Simulation summary

Ba2FeNbO6 [P4/mmm] was studied in r²SCAN, where its magnetic moment equals 0.5 μB per atom.

Within GGA-PBEsol, CrTi6C4Al [P-6m2] (-0.5% biaxial strain in the (0001) plane) is found to have a magnetic moment of 0.2 μB per atom.

Within GGA-PBEsol, Co5N8 [F-43m] is found to have a magnetic moment of 0.1 μB per atom.

Within GGA-PBE, CrNiTe2 [P-3m1] (under uniaxial strain of -3% in the [11-20] direction) is found to have a magnetic moment of 0.6 μB per atom.

Cs2NiO2 [I4/mmm] was studied in HSEsol, where its magnetic moment equals 0.4 μB per atom.

Al2CoNi [P4/mmm] (+4.5% [100]/[001] shear strain) was studied in PW91, where its magnetic moment equals 0.1 μB per atom.

Sb2FeAlO6 [C2/m] was studied in WC (remark: doubtful), where its magnetic moment equals 0.2 μB per atom.

Within GGA-PBE, CoCuNi [I4mm] is found to have a magnetic moment of 0.7 μB per atom.

ordered MnSb0.75As0.25 [P-6m2] was studied in LDA, where its magnetic moment equals 1.6 μB per atom.

NaMnF3 (sodium manganese trifluoride) [Pm-3m] was studied in PBE+U, where its magnetic moment equals 0.0 μB per atom.

Within rev-vdW-DF2, CoH2O2 [P-3m1] ((0001) in-plane biaxial strain of -1%) is found to have a magnetic moment of 0.6 μB per atom.

Within revPBE, ordered Ba0.5Sr0.5RuO3 [Amm2] is found to have a magnetic moment of 0.1 μB per atom.

Within rSCAN, AlLa2O6Ru [R-3] is found to have a magnetic moment of 0.1 μB per atom.

NNi3Zn [Pm-3m] (cell parameters taken from Mn3ZnN) was studied in GGA-PBE, where its magnetic moment equals 0.0 μB per atom.

Cu5FeF8 [R-3m] was studied in r²SCAN, where its magnetic moment equals 0.0 μB per atom.

PtReSb [F-43m] was studied in GGA-PBEsol, where its magnetic moment equals 0.5 μB per atom.

Within PW91, Bi2BrNdO4 [P4/mmm] is found to have a magnetic moment of 0.4 μB per atom.

Within GGA-PBEsol, Fe4HgPb [P-6m2] (remark: doubtful) is found to have a magnetic moment of 1.6 μB per atom.

Within GGA-PBEsol, Fe2Pd9Pt [P4/mmm] (cell parameters taken from Fe2PtNi9) is found to have a magnetic moment of 0.7 μB per atom.

VMoO5 (vanadyl molybdate) [P4/n] (+2.4% [001]/[110] shear strain) was studied in LDA, where its magnetic moment equals 0.1 μB per atom.

MoS4V [P-6m2] (biaxially strained by -2.4% in the (0001) plane, cell otherwise fixed) was studied in PBE+D3(BJ), where its magnetic moment equals 0.1 μB per atom.

NaFeO2 (sodium ferrite) [C2/m] ((100) in-plane biaxial strain of +2.4%) was studied in GGA-PBE, where its magnetic moment equals 0.0 μB per atom. In experiments on unstrained NaFeO2 (R-3m), the saturation moment per atom is 1.25 μB (in a saturating field, pulsed-field magnetization to 25 T).

O3-type NaCrS2 [R-3m] was studied in LDA, where its magnetic moment equals 0.8 μB per atom.

Ge3LiNiO8 [Pc] was studied in r²SCAN, where its magnetic moment equals 0.0 μB per atom.

Li2Mn9O19 [C2/m] was studied in r²SCAN, where its magnetic moment equals 0.9 μB per atom.

Within HSE03, MnTe (manganese(II) telluride) [P6_3/mmc] ((0001) in-plane biaxial strain of -1.5%) is found to have a magnetic moment of 0.0 μB per atom.

Ti2VSnSe8 [P-3m1] (-3.6% biaxial strain in the (0001) plane) was studied in GGA-PBE, where its magnetic moment equals 0.1 μB per atom.

Within r²SCAN, CrNaO5V [Pmn2_1] is found to have a magnetic moment of 0.0 μB per atom.

Within PBE+D3(BJ), SSeV [P3m1] (cell parameters taken from SnSSe) is found to have a magnetic moment of 0.4 μB per atom.

ZnCo2Ge [Fm-3m] (on the lattice of FeCo2Ge) was studied in PW91, where its magnetic moment equals 0.1 μB per atom.

Within LAK, Co2NiTi [P4/mmm] (remark: doubtful) is found to have a magnetic moment of 0.5 μB per atom.

Within GGA-PBE, Al3V3P8 [R3] is found to have a magnetic moment of 0.6 μB per atom.